hexagonal CaCuP(11-20) surface in P63/mmc, 4.0 Å film | r2SCAN | surface formation energy: 1.16 J/m2
monoclinic BiSbTe3 in P2/m, 2D sheet, 2 layers | LDA | VBM depth below vacuum: 5.07 eV
NaGa4 in I4/mmm | r2SCAN+D3(BJ) | near-Fermi-level density of states (DOS, window half-width ≈ 0.4 eV): 0.210 states/eV per atom
orthorhombic SnPtS4(110) surface in Imma, 10.2 Å film | SCAN | VBM depth below vacuum: 6.06 eV
trigonal Ge5Si3 in P3m1, gallium-for-germanium substitution (site 2 of 5), 20% Ga | PBEsol | cell parameter a: 3.904 Å | unit-cell parameter c: 13.14 Å | mean dopant–neighbour distance over the 4 closest atoms: 2.455 Å | per-atom volume change ΔV/V0: 0.226 %
calcite-type NiCO3, cobalt-for-nickel substitution, 1 in 8 | HSE06 | calculated maximum bandgap in the neighbourhood of the Fermi energy: 4.714 eV | calculated HOMO-LUMO gap: 4.714 eV | cell spin magnetic moment: 1 μ_B | highest spin moment of any atom: 2.742 μ_B
β-Ta2N | PBEsol | cell parameter a: 5.261 Å | unit-cell parameter c: 4.917 Å | mass density: 15.89 g/cm³ | mean nearest-neighbour distance: 2.137 Å | shortest interatomic distance: 2.134 Å; vs experiment: a = 5.285, c = 4.919 Å; Ta2N (hexagonal): density 15.86 g/cm³
hexagonal Cu6PtNi in P-6m2 | r2SCAN | mass density: 11.04 g/cm³ | mean nearest-neighbour distance: 2.536 Å | cell parameter a: 5.139 Å | unit-cell parameter c: 4.177 Å | average distance from Cu to its 12 nearest neighbors: 2.565 Å
orthorhombic Cd3SSeTe in Imm2, neutral sulfur-on-selenium antisite defect, 30-atom cell | PBE (remark: doubtful) | calculated maximum bandgap in the neighbourhood of the Fermi energy: 0.441 eV
MoSeTe in Cm, sheet, 1 layer | vdW-DF (remark: doubtful: it includes the strain energy of another functional's geometry) | formation energy per atom: -0.22 eV atom⁻¹
wurtzite GaAs in P63mc, (11-20) surface, 10.2 Å film | PBE0@PBE | electron affinity χ: 3.27 eV; vs experiment: GaAs (F-43m): electron affinity 4.07 eV (p-type)
InP3 in R-3m, neutral In vacancy, 32-atom cell | PBE | mean radial displacement of the defect's first coordination shell (positive outward): 0.080 Å | maximum atomic displacement in the host lattice: 0.174 Å
monoclinic In2S2Se(100) surface in C2, 9.9 Å film | r2SCAN+D3(BJ) (remark: doubtful: it includes the strain energy of another functional's geometry) | surface formation energy: 0.50 J/m2
monoclinic SnGeS2Se2 in Pm, 2D sheet, 1 layer | vdW-DF-cx (remark: doubtful) | electron affinity χ: 5.48 eV
Zr in Fm-3m, neutral Zr interstitial, 27-atom cell | PBEsol | maximum atomic displacement in the host lattice: 0.336 Å
tetragonal MoN(101) surface in I4/mmm, 11.0 Å film | PBE | calculated band gap Eg: 0.00 eV; vs experiment: bulk MoN (P63mc): band gap 0 eV (a metal, no gap)
GaS, tin-for-gallium substitution in a sheet, 1 in 18 | HSE03 | VBM depth below vacuum: 4.38 eV
Pb2SeTe in R-3m, (11-20) surface, 8.9 Å film | HSE06 | calculated band gap Eg: 1.44 eV; vs experiment: bulk PbSe0.5Te0.5 (alloy, Fm-3m): band gap 0.3 eV (300 K, optical gap)
damiaoite (PtIn2) | PBEsol | near-Fermi-level density of states (DOS, window half-width ≈ 0.4 eV): 0.416 states/eV per atom
hexagonal RbSn3(0001) surface in P63/mmc, 10.7 Å film | PBEsol | surface formation energy: 0.28 J/m2
tetragonal TaRuNiAl in P4mm | PBEsol (remark: doubtful: it includes the strain energy of another functional's geometry) | formation energy per atom: -0.44 eV atom⁻¹
orthorhombic Ti3NbN4 in Cmmm, carbon-for-nitrogen substitution (next to 1 Nb and 5 Ti), 12.5% C | vdW-DF-cx | near-Fermi-level density of states (DOS, window half-width ≈ 0.4 eV): 0.395 states/eV per atom
CrB-type NbB(001) surface, 6.3 Å film | vdW-DF-C09 | near-Fermi-level density of states (DOS, window half-width ≈ 0.2 eV): 0.338 states/eV per atom
trigonal CuAlNCl in P3m1 | SevenNet-l3i5+D3(BJ) (machine-learned potential) | bulk modulus B: 128 GPa
rock salt PbTe(110) surface, 18.6 Å film | PBE | VBM depth below vacuum: 4.78 eV; vs experiment: PbTe (Fm-3m): ionisation energy 5 eV (photoemission threshold)
NbWMo2 in Cmmm | PET-OMat-S (machine-learned potential) | atomic volume: 16.4 A^3/atom
rhombohedral InGaCuO4 in R3m | r2SCAN | highest spin moment of any atom: 0.688 μ_B
SnPbS2, slab model of the (110) surface, about 12 Å thick ({100} on the underlying cubic axes) | rev-vdW-DF2 | cell parameter a: 5.815 Å | b-axis length: 5.821 Å | mean nearest-neighbour distance: 2.682 Å | thickness excluding van der Waals radii: 9.033 Å
orthorhombic Mg4ZnO5(001) surface in Immm, 14.9 Å film | RPBE | VBM depth below vacuum: 4.12 eV
ZrSnGe4Si2O16 in Cm | PBE (remark: doubtful: it includes the strain energy of another functional's geometry) | mixing enthalpy with respect to Pm SnGe2SiO8 and Pm ZrGe2SiO8: 3.991 meV per atom
RuAl2 in Fddd, neutral Li interstitial, 24-atom cell, Al-rich | LDA (remark: doubtful: it includes the strain energy of another functional's geometry) | E_f: 4.16 eV
monoclinic Ni8GeSi3 in Pm, titanium-for-nickel substitution (site 5 of 8), 1 in 16 | PBEsol | cell parameter a: 4.962 Å | b-axis length: 3.720 Å | unit-cell parameter c: 7.221 Å | mean dopant–neighbour distance over the 13 closest atoms: 2.610 Å | per-atom volume change ΔV/V0: 2.407 %